Computed values

Task: estimate the RPBE result for a film with its surfaces parallel to the (100) planes of IrO4Ti (thickness ≈ 10 Å, indexed as {110} in the underlying tetragonal cell, Se substituted for the outermost O).
Answer: density of states within about 0.2 eV of the Fermi level 0.622 states/eV per atom

Q: What does GGA-PBE give for trigonal cesium antimony iodide (Cs3Sb2I9) (space group P-3m1)?
A: The volume is 49 Å³/atom.
Measurements on it find a volume of 45.73 Å³/atom (diffraction).

Q: What does r2SCAN+D4 give for Bi4O4TeSe (space group Cmmm)?
A: The volume is 19 Å³/atom.

Task: estimate the GGA-PBEsol result for the (100) surface of NbW2CN2 (space group C2) (6.1 Å film).
Answer: calculated band gap 0.0 eV

Task: estimate the GGA-PBEsol result for a Si-for-N substitution (site 4 of 6) in orthorhombic Al3GaN6Sc2 (space group Amm2) (1-in-12 replacement).
Answer: lattice constant a 4.348 Å, lattice constant b 4.909 Å, lattice constant c 12.28 Å, mean distance from the doped site to its 6 nearest neighbours 2.452 Å and change in volume per atom 13.94 %

Q: What does GGA-PBE give for the (110) facet of orthorhombic GeSiZr (space group F222) (8.9 Å thick) (remark: doubtful: it includes the strain energy of another functional's geometry)?
A: The surface energy is 1.8 J/m2.

Task: estimate the revPBE+D3(BJ) result for a neutral Ge vacancy in Ge3N4 (space group I-43d) (28-atom cell, N-rich) (remark: doubtful: it includes the strain energy of another functional's geometry).
Answer: formation energy 7.7 eV

Task: estimate the GGA-PBE result for a freestanding sheet of trigonal AsBrPt (space group P3m1) (thickness 1 layer) (remark: doubtful).
Answer: electron affinity 4.2 eV

Task: estimate the PBEsol+D3(BJ) result for rhombohedral AsB12P (space group R3m).
Answer: volume 9 Å³/atom

Task: estimate the GGA-PBE result for a freestanding sheet of HSi3.
Answer: electron affinity 3.8 eV

Task: estimate the GFN1-xTB (tight binding) result for orthorhombic ordered Zr0.5Ti0.5Se0.5S1.5 (space group Amm2) (remark: doubtful: it relaxed to a cell whose proportions differ from the given one's by over 8%).
Answer: highest zone-centre vibration of the computed cell 355.8 cm⁻¹ and energy of mixing from ZrTiS4 and ZrTiSe4 in the Cmmm structure -30.70 meV/atom

Task: estimate the GGA-PBEsol result for the (010) facet of sodium sulfate-V (12.2 Å thick).
Answer: mean distance to the nearest neighbour 1.723 Å, distance between the film's outermost nuclei 11.57 Å and shortest distance between two atoms 1.472 Å

Q: What does GGA-PBEsol give for the (001) facet of fcc indium (16.4 Å thick)?
A: The mean distance to the nearest neighbour is 3.278 Å, the distance between the film's outermost nuclei is 13.86 Å and the shortest distance between two atoms is 3.276 Å.

Q: What does GGA-PBE give for rhombohedral AlInS3 (space group R3c)?
A: The calculated widest gap near the Fermi level is 1.390 eV and the calculated gap between filled and empty levels is 1.390 eV.

Q: What does DFT-LDA give for monoclinic Ge2O6Ti (space group C2) (remark: doubtful: it includes the strain energy of another functional's geometry)?
A: The formation energy is -2.3 eV/atom.

Task: estimate the PET-OMAD-S+D3(BJ) (machine-learned potential) result for rhombohedral SbScSeTe2 (space group R3m).
Answer: formation energy -0.7 eV/atom